DFT-PBE gives the (11-20) surface of CdZnTe2 [R3m] (6.8 Å film) a theoretical smallest direct gap of 1.588 eV. HSE03 gives a sheet of As2Se3 [C2/m] (4 layers) a theoretical smallest direct gap of 1.010 eV. When bulk As2Se3 (phase not stated) is measured, the smallest direct gap is 2.2 eV (single crystal, optical absorption and photoconduction). PBE+D3(BJ) predicts that the (112̄0) face of CaSrF₄ [R3̄m, no. 166] (4.0 Å film) (remark: doubtful) has a theoretical smallest direct gap of 6.529 eV. DFT (LDA) gives a two-dimensional crystal of r-BN (2 layers) a theoretical smallest direct gap of 4.405 eV. Measurements on BN (hexagonal (h-BN), P63/mmc) find a smallest direct gap of 6.4 eV (film, 300 K, photocurrent spectroscopy). PBE0@PBE gives a (101) film of GeO2 (about 7 Å thick, with S for the outermost O) a theoretical smallest direct gap of 2.628 eV. DFT-PBEsol gives hexagonal Y₂O₂S a theoretical smallest direct gap of 3.231 eV. DFT (LDA) gives the (010) face of Cd₃ZnS₂Se₂ [Cm, no. 8] (10.3 Å film) a theoretical smallest direct gap of 1.774 eV. DFT (LDA) predicts that anatase HfO₂ has a theoretical smallest direct gap of 4.434 eV. As measured, HfO2 (monoclinic, P21/c) has a smallest direct gap of 5.61 eV (powder, 300 K, diffuse reflectance). HSE06@PBE predicts that In₂GaP₂As [Imm2, no. 44] has a theoretical smallest direct gap of 0.977 eV. PBE+D3(BJ) predicts that a two-dimensional crystal of PbGeAs₂ [Cm, no. 8] (1 layer) has a theoretical smallest direct gap of 0.689 eV. DFT-HSE06 predicts that a two-dimensional crystal of Ge₄H (with Cl for the outermost H) has a theoretical smallest direct gap of 0.733 eV. DFT-r2SCAN predicts that the (010) face of GeSiO₄ [Cmmm, no. 65] (12.4 Å film) has a theoretical smallest direct gap of 2.647 eV. LDA (VWN) predicts that a sheet of alpha-SnO [P4/nmm] (1 layer) has a theoretical smallest direct gap of 3.113 eV. Experimentally, bulk SnO (P4/nmm) has a smallest direct gap of 2.27 eV. PBE+D4 predicts that the (010) face of BaGa₂As₂ [P2₁/c, no. 14] (19.7 Å film) has a theoretical smallest direct gap of 0.866 eV. DFT (LDA) gives Ge₃Si [R3m, no. 160] a theoretical smallest direct gap of 0.368 eV. DFT-PBE gives the (100) face of HfSi₄C₅ [I4̄, no. 82] (10.6 Å film) (remark: doubtful: the gap is so narrow that the bands may be crossed or inverted) a theoretical smallest direct gap of 0.279 eV. DFT-r2SCAN predicts that the (010) face of Al₃InN₄ [Cm, no. 8] (4.8 Å film) has a theoretical smallest direct gap of 1.473 eV. DFT-HSE06 gives a sheet of BiSbTe3 [R3m] (2 layers) a theoretical smallest direct gap of 0.848 eV. DFT-PBE gives the (0001) surface of Te [P3121] (6.0 Å film) a theoretical smallest direct gap of 0.906 eV. In the lab, bulk Te (P3221) shows a band gap of 0.33 eV. PW91 predicts that the (001) surface of Pb2P2S7 [C2] (7.3 Å film) has a theoretical smallest direct gap of 2.220 eV. DFT-HSE06 gives the (001) face of monoclinic ZnWO₄ (5.0 Å film) a theoretical smallest direct gap of 5.457 eV. HSE06@PBE predicts that ZrSnN₂Cl₂ [C2/m, no. 12] has a theoretical smallest direct gap of 2.834 eV. PBE0@PBE gives the (110) surface of zinc-blende ZnS [F-43m] (7.6 Å film) a theoretical smallest direct gap of 4.417 eV. When bulk ZnS (sphalerite, F-43m) is measured, the band gap is 3.54 eV (298 K). HSE06@PBE gives a two-dimensional crystal of WMoS₃Se [Cm, no. 8] (1 layer) a theoretical smallest direct gap of 2.150 eV.